At the PBEsol level, Ba5 Ca2 Sr3 Zn2 (space group Imm2) shows a N(E) within ~0.4 eV of EF of 1.292 states/eV per atom.

At the r2SCAN level, Sn2 V1 (space group Fddd) shows a volume per atom of 20.1 Å³ per atom. When it is measured, the volume is 20.24 Å³/atom (diffraction).

At the MACE-MPA-0 (machine-learned potential) level, Sc2 Se1 (space group P-3m1) (remark: doubtful: it includes the strain energy of another functional's geometry) shows a formation enthalpy of -0.99 eV atom⁻¹.

According to PET-OMat-S (machine-learned potential), platinum silicide (PtSi) (space group P6_3/mmc) (constrained to the PtGe lattice) has an elastic stiffness constant C44 of 26.78 GPa, a ν_VRH of 0.322, a polycrystalline longitudinal elastic wave velocity vl of 3.914 km/s, an isotropic aggregate VS of 2.006 km/s and a θD from elastic constants of 256.7 K.

According to MACE-MPA-0 (machine-learned potential), C1 La1 Si2 Ta2 (space group P4/mmm) has a B0 of 151 GPa.

According to PBEsol, Ag1 Co4 Ti5 (space group P4/mmm) (uniaxial strain ε = +1% along [110]) has a strain averaged over the two transverse directions of -0.370 %.

According to OFR2, CsCl-type RhIn (space group Pm-3m) has a volume per atom of 16.3 Å³ per atom. Experimentally, it has a volume of 16.32 Å³/atom (diffraction).

At the r2SCAN level, cubic perovskite BaNbO3 (space group Pm-3m) shows a cell parameter a of 4.100 Å, a calculated density of 6.705 g/cm³, a mean nearest-neighbour distance of 2.220 Å, a smallest first-neighbour distance of barium of 2.899 Å and a longest Ba–neighbour distance in the first coordination sphere of 2.899 Å. When it is measured, a = 4.039 Å (diffraction).